First-principles data

At the DFT (LDA) level, NbSeTe (space group P3m1) (+2.25% biaxial strain in the (0001) plane) (remark: doubtful) shows a density of states within about 0.4 eV of the Fermi level of 0.761 states/eV per atom.
According to DFT-PBE, zinc blende gallium mononitride has a volume of 11.8 Å³/atom. Experiment gives GaN (P63mc) a volume of 11.52 Å³/atom (diffraction).
According to DFT-PBE, cadmium(II) telluride has a lattice constant a of 6.619 Å, a density of 5.496 g/cm³ and a mean distance to the nearest neighbour of 2.866 Å. As measured, it has a = 6.477 Å (cubic) and a density of 5.854 g/cm³ (given as specific gravity).
According to PBE+D3(BJ), GeSiO4 (space group Cmmm) (+3.38% shear strain between [001] and [100]) (remark: without LO-TO splitting) has a highest zone-center phonon frequency of 860 cm-1.
According to DFT (LDA), FeCs2Cl4 (space group I4/mmm) has a density of states at the Fermi level of 0.791 states/eV per atom, a spin polarisation near the Fermi level of -100 % and a largest spin moment on one atom of 3.531 μB.
At the DFT-PBE level, CuNb2 (space group P4/mmm) shows a formation energy of 0.63 eV/atom.
At the rev-vdW-DF2 level, Mo2W2S7Se (space group Cm) (remark: doubtful) shows a mean electron effective mass of 0.55 m_e.
According to PBE+U, Fe2TiO5 (space group Cmcm) has a formation energy of -2.36 eV/atom. When it is measured, the formation enthalpy is -1753.5 kJ/mol, or -2.2717 eV/atom (pseudobrookite, 298 K).
At the DFT-PBE level, nonacobalt octasulfide (space group Fm-3m) (+0.75% biaxial strain in the (001) plane) shows a volume of 13.9 Å³/atom. Experimentally, unstrained Co9S8 (Fm-3m) has a volume of 14.39 Å³/atom (diffraction).
According to PET-OMat-S+D3(BJ) (machine-learned potential), silicon(IV) oxide (space group I-4m2) (-0.75% biaxial strain in the (100) plane) has an energy relative to the unstrained cell of 0.920 meV/atom and a mean in-plane stress, positive in tension of -0.909 GPa.
According to PET-MAD-S 1.6 (machine-learned potential), Al2ScInO6 (space group P2_1/c) (-1% biaxial strain in the (001) plane) has a lowest optical phonon at the zone centre (negative if imaginary) of -117.9 cm⁻¹.
According to DFT-PBEsol, FeB-type NiY (space group Pnma) (+2.25% biaxial strain in the (100) plane) has a density of states within about 0.2 eV of the Fermi level of 0.758 states/eV per atom, an energy relative to the unstrained cell of 6.481 meV/atom and a mean in-plane stress, positive in tension of 2.332 GPa.